Calculated properties

trirutile NiTa2O6 (cell and ions relaxed in r2SCAN+U) was studied in PBEsol with its own U and V, where its calculated band gap equals 3.65 eV.

Within HSEsol, MnPSe3 [R-3] is found to have a calculated band gap of 2.45 eV. In the lab, it shows a band gap of 2.29 eV (295 K, optical transmission).

Within r²SCAN+U, HT-LiCoO2 is found to have a calculated band gap of 2.86 eV.

hexagonal YAlO3 [P63/mmc] (at the r²SCAN equilibrium geometry) was studied in HSE, where its calculated band gap equals 5.34 eV.

Within G0W0 from HSE06, cristobalite-like BPO4 (at the r²SCAN equilibrium geometry) is found to have a calculated band gap of 11.68 eV.

Within DD-r²SCANH with spin-orbit coupling, antifluorite Mg2Ge [Fm-3m] (on the r2SCAN structure) is found to have a calculated band gap of 0.63 eV. Experiment gives it a band gap of 0.54 eV (antifluorite, 298 K).

Ag7PbP3S12 [P21/c] was studied in r²SCANh, where its calculated band gap equals 2.70 eV. Experiment gives Ag7PbP3S12 (monoclinic) a band gap of 2.09 eV.

triclinic CuWO4 [P-1] was studied in HSEsol, where its calculated band gap equals 3.43 eV. As measured, it has a band gap of 2.3 eV.

Within PBEsol-1/2, CsGdHgSe3 [Cmcm] (geometry: r2SCAN-rVV10) is found to have a calculated band gap of 2.28 eV. In experiments on it, the band gap is 2.53 eV (orthorhombic, single crystal, (001) face).

CsCeCdSe3 [Cmcm] was studied in B3LYP, where its calculated band gap equals 3.29 eV. In the lab, it shows a band gap of 2.4 eV (orthorhombic).

Within vdW-DF-cx, thio-LISICON Li4GeS4 is found to have a calculated band gap of 2.42 eV. In experiments on it, the band gap is 4.13 eV (orthorhombic).

Mn7SiO12 [I41/acd] was studied in vdW-DF-cx, where its calculated band gap equals 0.14 eV.

Ruddlesden–Popper Sr3Ti2O7 [I4/mmm] was studied in r²SCANh, where its calculated band gap equals 3.21 eV. In experiments on it, the band gap is 3.14 eV (powder, UV-visible diffuse reflectance).

NaInSe2 [R-3m] (on the r2SCAN structure) was studied in G0W0 from PBE, where its calculated band gap equals 2.01 eV.

Within HSE06+D3, monoclinic Cu2GeS3 is found to have a calculated band gap of 1.51 eV. Measurements on it find a band gap of 1.59 eV (exciton photoluminescence).

CaV2O6 [C2/m] was studied in r²SCAN0, where its calculated band gap equals 5.73 eV.

Within HSEsol, cubic KMnF3 is found to have a calculated band gap of 4.93 eV.

cubic perovskite KTaO3 was studied in PBE0, where its calculated band gap equals 4.33 eV. In experiments on KTaO3 (Pm-3m), the band gap is 3.4 eV.

Within mBJ, rutile MnF2 [P42/mnm] (on the r2SCAN+U structure) is found to have a calculated band gap of 5.39 eV. Experiment gives MnF2 (P42/mnm) a band gap of 9.0 eV (rutile).

OsSe2 [Pa-3] was studied in HSE, where its calculated band gap equals 0.75 eV.

Within HISS, Gd4GaSbS9 [Aea2] (at the r²SCAN equilibrium geometry) is found to have a calculated band gap of 3.51 eV. Experimentally, Gd4GaSbS9 (Aea2) has a band gap of 2.41 eV (orthorhombic).

Within SCAN, klockmannite CuSe [P63/mmc] is found to have a calculated band gap of 0.00 eV.

Within G0W0 from r²SCAN, Tl2Hg3S4 [C2/c] (geometry: r2SCAN-rVV10) is found to have a calculated band gap of 2.51 eV. Experiment gives Tl2Hg3S4 (C2/c) an optical gap of 2.05 eV (at an unstated temperature).

Within optB86b-vdW, alpha-P4S3 is found to have a calculated band gap of 2.31 eV.